Calculated properties

We ran r²SCAN on Cd<sub>2</sub>Sn<sub>3</sub>S<sub>3</sub>Se<sub>2</sub> [R-3m] and found that its cell volume per atom is 24.0 Å³/atom. Measurements on ZnGeN2 (Pna21) find a volume of 11.40 Å³/atom (diffraction). We ran WC on ZnGeN2 [R-3m] and found that its cell volume per atom is 12.9 Å³/atom. When Sn<sub>2</sub>GeS<sub>3</sub> [C2/c] is calculated with r²SCAN, the cell volume per atom is 23.2 Å³/atom. When VFeNi2 [P4/mmm] (-0.5% biaxial strain in the (001) plane) is calculated with BEEF-vdW (remark: doubtful), the cell volume per atom is 11.4 Å³/atom. In the lab, unstrained NiTi (P-3) shows a volume of 13.66 Å³/atom (diffraction). We ran MACE-MPA-0 (machine-learned potential) on NiTi [P-3] (+0.5% [0001] uniaxial strain) and found that its cell volume per atom is 13.6 Å³/atom. When FeRhAu [P4/nmm] is calculated with MACE-MPA-0 (machine-learned potential), the cell volume per atom is 15.0 Å³/atom. We ran GGA-PBEsol on Cd5HgO6 [C2/m] (+1.6% biaxial strain in the (001) plane) and found that its cell volume per atom is 13.4 Å³/atom. When SnGeSe<sub>2</sub> [Pm] (-0.75% [010] uniaxial strain) is calculated with r2SCAN+rVV10, the cell volume per atom is 25.5 Å³/atom.